First-principles data

Mo$_{2}$STe$_{3}$ in C2/m, monoclinic, ultrathin sheet, 4L
functional: rVV10
computed direct gap E$_{g}$,dir: 0.882 eV

half-Heusler TiNiGe in F-43m, (110) surface, 9.9 Å film
functional: r2SCAN+rVV10
remark: doubtful: the gap is so narrow that the bands may be crossed or inverted
computed direct gap E$_{g}$,dir: 0.298 eV

Hg$_{5}$SeTe$_{4}$(100) slab in I$\bar{4}$, tetragonal, 5.1 Å thick
functional: DFT-HSE06
computed direct gap E$_{g}$,dir: 2.676 eV

MgBa$_{2}$F$_{6}$, (100) thin film, thickness: approx. 8 Å, indexing: ordered cell, substitution: Cl for outermost F
functional: HISS
computed direct gap E$_{g}$,dir: 6.995 eV

GaBr2, (001) film, about 10 Å thick, with Cl for the outermost Br
functional: HSEsol
computed direct gap E$_{g}$,dir: 4.116 eV

HfS$_{2}$Br$_{2}$ in C2/m, monoclinic, ultrathin sheet, 1L
functional: DFT (LDA)
computed direct gap E$_{g}$,dir: 1.701 eV

HgCd$_{4}$Te$_{5}$ in Cm, monoclinic
functional: DFT-PBEsol
computed direct gap E$_{g}$,dir: 0.330 eV
measured: HgCd4Te5 (alloy, F-43m): band gap 1.05 eV (300 K, optical transmission)

ZnCd$_{4}$Se$_{5}$ in R3m, rhombohedral
functional: DFT-PBEsol
computed direct gap E$_{g}$,dir: 0.509 eV

Pb$_{4}$MgS$_{2}$Se$_{3}$ in R3m, rhombohedral
functional: DFT-HSE06
computed direct gap E$_{g}$,dir: 0.956 eV

NbScO$_{4}$ in C2/m, monoclinic
functional: r2SCAN+D3(BJ)
computed direct gap E$_{g}$,dir: 4.216 eV
measured: NbScO4 (monoclinic wolframite-type, P2/c): band gap 4.8 eV (powder, UV-vis diffuse reflectance)

Bi$_{2}$CuCs$_{5}$(11$\bar{2}$0) slab in R$\bar{3}$m, rhombohedral, 12.9 Å thick
functional: HISS+SOC
computed direct gap E$_{g}$,dir: 0.317 eV

SnRbCl$_{3}$(001) slab in P2$_{1}$/m, monoclinic, 7.8 Å thick
functional: DFT-PBEsol
computed direct gap E$_{g}$,dir: 3.628 eV

Sn$_{2}$Ba$_{3}$ in P4$_{3}$2$_{1}$2, tetragonal
functional: WC
computed direct gap E$_{g}$,dir: 0.612 eV

CaO$_{4}$Cl$_{2}$ in Ccce, orthorhombic, ultrathin sheet, 2L
functional: r2SCAN+D4
computed direct gap E$_{g}$,dir: 3.411 eV

CaO$_{3}$, (010) thin film, thickness ≈ 9 Å, S substituted for the outermost O
functional: HSE12s
computed direct gap E$_{g}$,dir: 4.133 eV

ZnCu$_{2}$GeS$_{2}$Se$_{2}$ in Pmn2$_{1}$, orthorhombic
functional: rSCAN
computed direct gap E$_{g}$,dir: 0.625 eV
measured: ZnCu2GeS2Se2 (alloy, I-4): band gap 1.69 eV (film, external quantum efficiency edge)